We ran HSEsol on Hf11MoN16 (space group P2) and found that its mean atomic volume is 10 A^3/atom. We ran r²SCAN on epsilon-Bi2O3 (space group Pccn) and found that its mean atomic volume is 18 A^3/atom. Measurements on it find a volume of 17.62 Å³/atom (293 K, diffraction). When ScHfW3C5 (space group Pmm2) is calculated with r²SCAN, the mean atomic volume is 11 A^3/atom. We ran r²SCAN on CaNiPt4 (space group P-6m2) and found that its mean atomic volume is 17 A^3/atom.